formula	symmetry	method	formation energy [eV per atom]	experiment
Ge3O5(OH)2	C2	r2SCAN+rVV10	-1.66	-
NiSb23O33(OH)3·H2O	P1	DFT-r2SCAN	-1.31	-
Ni2ScTe4	P-3m1	r2SCAN+rVV10	-0.51	-
WMoO6	P3	DFT-r2SCAN	-2.18	-
TaW3N6	Pmn2_1	DFT-r2SCAN	-0.68	-
Zr2AsTe2	R-3m	DFT-r2SCAN	-1.19	-
Na3Si2B6	P-3m1	r2SCAN+rVV10	-0.11	-
Sr2ScAlO5	Ima2	DFT-r2SCAN	-3.40	-
β-silver gallium oxide	-	DFT-HSE06	-1.24	-
YCo4Ga	Cmmm	DFT-r2SCAN	-0.24	-
Co8Ge7B	Pm	DFT-r2SCAN	0.00	-
C49-titanium disilicide	-	DFT-PBEsol	-0.67	TiSi2 (Fddd): formation enthalpy = -171 kJ/mol (solute-solvent drop calorimetry)
Y2CO	I41/amd	DFT-r2SCAN	-1.97	-
Ni2Pt3Hg2	Cmmm	DFT-r2SCAN	-0.02	-
SiS2F12	R-3	r2SCAN+rVV10	-2.34	-
CeBiHf6Si8O32	I-4	DFT-r2SCAN	-3.23	-
BeGaAsTe	Pmm2	r2SCAN+rVV10	-0.39	-
AgAu2Sc3O6	Cmcm	DFT-HSE06	-2.35	-
NaHf4Ta5C8Sb2	R-3m	DFT-r2SCAN	-0.76	-
ScV2O4	R3m	DFT-r2SCAN	-2.94	-
Na4CuCl5	C2/m	DFT-r2SCAN	-1.77	-
Li2IrB2	P4/mbm	DFT-r2SCAN	0.01	-
Ca5La6Ga18O6SeS36	P1	DFT-HSE06	-1.53	-
Ag8Mg3PdSi4Se16	P-4m2	HSEsol	-0.52	-
KGdCu2O4	P4/mmm	r2SCAN+U+rVV10	-1.91	-
Mg3Pt3Au2B	P-62m	DFT-r2SCAN	-0.63	-
Ta2Co2GaSb	Pmc2_1	r2SCAN+rVV10	-0.10	-
Li3Zn3GaAs4	P-43m	DFT-r2SCAN	-0.57	-
Cs2Mo6Se3S3	P-6	r2SCAN+rVV10	-0.91	-
Ba3Sr3Lu2Ir2O12	R32	DFT-r2SCAN	-2.72	-
Nb5N6	C2/m	DFT-r2SCAN	-1.22	-
TiMnSi	P-62m	DFT-r2SCAN	-0.67	-